First-principles data

Sn3Si3C4Ge2 [Cm], +0.8% biaxial strain in the (001) plane
functional: PBEsol
volume: 16.5 Å³/atom

Cr₃S₄ [R3̄]
functional: SevenNet-0 (machine-learned potential)
volume: 17.8 Å³/atom
experiment: Cr3S4 (C2/m): volume 15.71 Å³/atom (diffraction)

SrPbCr2O8 [I-4m2]
functional: SCAN+rVV10
volume: 15.3 Å³/atom

V₅Se₂ [I4/mmm]
functional: rVV10
volume: 16.0 Å³/atom

MgSiCo₂ [Fm3̄m]
functional: r2SCAN
volume: 11.2 Å³/atom

WAlO₄ [C2/m]
functional: PET-MAD-S 1.6+D3(BJ) (machine-learned potential)
volume: 9.8 Å³/atom
experiment: volume 9.78 Å³/atom (diffraction)

MgCu₂TiTe₄ [I4̄2m]
functional: WC
volume: 28.1 Å³/atom

TiZnSn [P6₃/mmc]
functional: PBEsol
volume: 17.4 Å³/atom

AlBN₂ [P4̄m2], (110) biaxial strain, ε = +3%
functional: PBEsol
volume: 8.3 Å³/atom

MgTaRu₂ [Fm3̄m]
functional: PBEsol
volume: 14.9 Å³/atom

Sc5P4S [I4/mmm], at 6 GPa
functional: PBEsol
volume: 17.0 Å³/atom

Sr4Ti3O10 [I4/mmm], at 6 GPa
functional: PET-MAD-S 1.6 (machine-learned potential)
volume: 12.2 Å³/atom

Ru2Ag2Co [R3m]
functional: PBEsol
volume: 14.1 Å³/atom

TiMo₂S₈ [C2/m]
functional: rev-vdW-DF2
volume: 20.8 Å³/atom

C16H8F6O6S2 [P-1]
functional: PET-OMAD-S+D3(BJ) (machine-learned potential)
volume: 11.3 Å³/atom
experiment: volume 11.34 Å³/atom (100 K, diffraction)

Mn₂Ni₃Ge [P6₃/mmc]
functional: PBEsol
volume: 12.1 Å³/atom

In3IrO [R-3c]
functional: r2SCAN
volume: 17.7 Å³/atom

half-Heusler DyAuPb
functional: r2SCAN
volume: 26.6 Å³/atom
experiment: volume 25.38 Å³/atom (diffraction)

Li₂AgF₃ [P3̄m1]
functional: LDA
volume: 9.2 Å³/atom

Ca₂LiGa₃Al₄ [P4̄m2]
functional: r2SCAN
volume: 19.9 Å³/atom

YGeTaO₆ [P312], (0001) biaxial strain, ε = -1%
functional: PBEsol
volume: 12.0 Å³/atom

Ti₅Mo₄ [P3̄m1], (101̄0) biaxial strain, ε = -1.2%
functional: PBEsol
volume: 15.5 Å³/atom

SbGa₃Se₄Te₂ [Cm], -0.8% uniaxial strain parallel to [100]
functional: PBEsol
volume: 28.2 Å³/atom

C₇H₉N [C2/c], external pressure of 3 GPa
functional: r2SCAN+D3(BJ)
remark: doubtful: the cell isn't fully relaxed
volume: 7.4 Å³/atom
experiment: C7H9N (C2/c) at ambient pressure: volume 9.41 Å³/atom (150 K, diffraction)

AgCu2PTe4 [Ama2]
functional: PET-OMat-S (machine-learned potential)
volume: 27.6 Å³/atom

Ta₂Cd [I4/mmm]
functional: r2SCAN+SOC
volume: 18.9 Å³/atom

CsTaBr₆ [C2/m]
functional: PBEsol
volume: 37.2 Å³/atom

FeSi₅ [I4/mcm]
functional: r2SCAN+rVV10
volume: 12.9 Å³/atom

Al2SbP [I-42d]
functional: HSE06
volume: 25.8 Å³/atom

TiInBr₆ [R3̄]
functional: HSE06
volume: 29.4 Å³/atom

Al₆MoO₁₂ [R3̄]
functional: PET-OMAD-S (machine-learned potential)
volume: 9.1 Å³/atom

LiFeHfZrO₆ [R3]
functional: HSE06
volume: 11.4 Å³/atom